Computed values

Calculations on IrPtGeSi in No. 26 with DFT-PBEsol yield a softest optical mode frequency at q = 0 (negative if unstable) of 53.93 cm^-1.
With PW91, we obtain for Hf2GeSiO8 in I-4 (remark: doubtful) a directional harmonic mean hole mass ⟨1/mh*⟩⁻¹ of 1.504 m0.
Calculations on the (11-20) CaCuP surface in No. 194 (6.0 Å thick film) with DFT-PBEsol yield a γ_surf of 1.32 J m-2.
Calculations on a P substitutional on O (P_O) in BiRuO3 in No. 161 (8.33% P doping) with DFT-PBE yield a c of 13.53 Å, an average nearest-neighbor distance at the 2-coordinate dopant site of 2.198 Å and a ΔV_atom/V_atom of 7.089 %.
Experimentally, Si0.5Ge0.5 (alloy, amorphous) has an optical gap of 1.43 eV (film, hydrogenated a-Si,Ge:H, about 50 at.% Ge, magnetron sputtered, Tauc plot). Calculations on the (10-10) 2H-SiGe surface (16.9-Å-thick slab passivated with hydrogen) with HSE06@PBE yield a calculated E_gap of 1.25 eV.
With DFT-PBE, we obtain for the (010) face of Au2O3 (gold(III) oxide) in No. 43 (9.7 Å thick film) an ionisation energy of 6.54 eV.
Calculations on a S substitutional on Br (S_Br) (1-fold site) in TiBr4 (titanium tetrabromide) in No. 15 (4.17% S doping) with DFT (LDA) yield a total spin magnetic moment of the cell of 1 μB and a highest spin moment of any atom of 0.328 μB.
Calculations on a Cl substitutional on O (Cl_O) (2-fold site) in Al2H3P3O9 in No. 176 (on 1 of 18 sublattice sites) with HSE06@PBE yield a calculated maximum bandgap in the neighbourhood of the Fermi energy of 2.553 eV, a calculated E_LUMO − E_HOMO of 2.368 eV, a total spin magnetic moment of the cell of 1 μB and a highest spin moment of any atom of 0.253 μB.
Calculations on a 2D form of YCI in No. 12 (1-layer-thick film) with PBE+D3(BJ) yield a work function Φ of 4.36 eV.
Calculations on the (11-20) Sc3AlN4 surface in No. 166 (7.8 Å thick film) with DFT-r2SCAN yield an avg. NN distance rNN of 2.076 Å, a film thickness t from the outermost nuclear positions of 6.245 Å and a minimum nearest-neighbour distance of 1.936 Å.
Calculations on the (11-20) GaAlN2 surface in No. 156 (7.9 Å thick film) with RPBE yield an E_vac − E_CBM of 3.30 eV.
With DFT-PBEsol, we obtain for the (0001) phenacite-type germanium nitride surface (7.8 Å thick film) an E_vac − E_CBM of 5.15 eV.
Calculations on Ti3Pt3Ge2Si in P3m1 with DFT-PBE yield a calculated minimum direct band gap of 1.329 eV.
With revPBE, we obtain for the (10-10) surface of Al6SbAs5 in P31m (18.3 Å film) an E_vac − E_CBM of 3.72 eV.
Calculations on Cd2NF in No. 166 with DFT-PBEsol yield an a-axis length of 3.459 Å and a c of 16.63 Å.
In experiments on the (110) surface of ZnS (F-43m), the ionisation energy is 7.5 eV ((110) face, photoemission). With DFT-PBEsol, we obtain for the (110) face of sphalerite (zinc sulfide) (9.5 Å thick film) an ionisation energy of 6.02 eV.
Calculations on In2Te5 (diindium pentatelluride) in No. 87 with DFT-PBEsol (remark: doubtful) yield a static relative permittivity of 24.6.
With DFT-PBEsol, we obtain for LaSn2 in No. 65 a V/N of 27.8 Å³/atom.
With DFT-PBE, we obtain for Li4MgBi3 in No. 139 a formation energy from the elements of -0.33 eV per atom.
Calculations on the (100) surface of LaNiGa2 in Cmmm (6.4 Å film) with DFT-PBE yield an avg. NN distance rNN of 2.602 Å, a film thickness t from the outermost nuclear positions of 4.493 Å and a minimum nearest-neighbour distance of 2.363 Å.
Calculations on a (11-20) film of KYF4 (about 8 Å thick (on the ordered crystal's own axes), with Na for the outermost K) with DFT-r2SCAN yield a calculated minimum direct band gap of 7.354 eV.
With WC, we obtain for the (11-20) hexagonal-diamond germanium surface (12.0-Å-thick slab passivated with hydrogen) an ionisation energy of 4.27 eV.
With DFT-r2SCAN, we obtain for MgCdZn3Se5 in Imm2 a V/N of 24.6 Å³/atom.
Measurements on In2O3 (Ia-3) find an electron affinity of 4.5 eV. With DFT-PBEsol, we obtain for the (0001) corundum-type indium oxide surface in No. 167 (7.3 Å thick film) an E_vac − E_CBM of 5.11 eV.